Calculated properties

* CaB2MnO6 (R-3): PBE+U enthalpy of formation -2.7 eV per atom
* Cu3Co2Ni (P-3m1): optB86b-vdW (remark: doubtful: it includes the strain energy of another functional's geometry) enthalpy of formation 0.2 eV per atom
* gallia (Ga2O3) (Pbcn): DFT (PBE) computed VBM–CBM gap 2.1 eV [experiment: Ga2O3 (monoclinic beta, C2/m): band gap 4.56 eV (ceramic, UV-vis absorption)]
* Al2NAs (P3m1), lattice fixed to that of Al2NP: DFT (PBE) mean NN distance 2.025 angstrom, mean distance between the arsenic site and the 4 closest atoms 2.330 angstrom
* HfZn2Ge (P4/mmm): DFT (PBEsol) elastic modulus C13 79.28 GPa, elastic modulus C33 157.9 GPa, elastic modulus C44 63.40 GPa, Hill-averaged Poisson ratio 0.280, isotropic aggregate VP 4.420 km s⁻¹, transverse wave speed cT in a polycrystalline solid 2.443 km s⁻¹
* yttrium monoaluminate (YAlO3) (R-3), under 8 GPa: DFT (PBEsol) volumetric strain -4.085 %
* GaAlNP (P3m1), (0001) biaxial strain, ε = +0.8%: revPBE computed VBM–CBM gap 0.0 eV
* SrTmCrO4 (P21/c): PBE+U mean atomic volume 13 Å³ per atom
* PbZrTe3 (P4mm): MACE-MPA-0 (machine-learned potential) (remark: doubtful: it relaxed to a cell whose proportions differ from the given one's by over 8%) lowest optical phonon frequency at Γ (imaginary shown as negative) -35.12 cm⁻¹
* NiBi2HfO6 (R3): DFT (PBEsol) total magnetic moment per atom 0.2 μ_B/atom
* ZnCdTe2 (R3m), (0001) biaxial strain, ε = +2.25%: MACE-MPA-0 (machine-learned potential) E_strain 7.404 meV atom⁻¹, direction-averaged in-plane stress σip (positive for tension) 1.538 GPa
* antiperovskite Mn3ZnC (Pm-3m): r2SCAN meta-GGA density of electronic states g(E) within roughly 0.2 eV on either side of the Fermi level 0.470 states/eV per atom, spin polarisation in the vicinity of the Fermi level 2.96 %, highest spin magnetic moment among all atomic sites 3.166 μB [experiment: ordered moment 1.6 μB (cubic, for Mn, ferromagnetic cubic phase, between 233 K and 380 K)]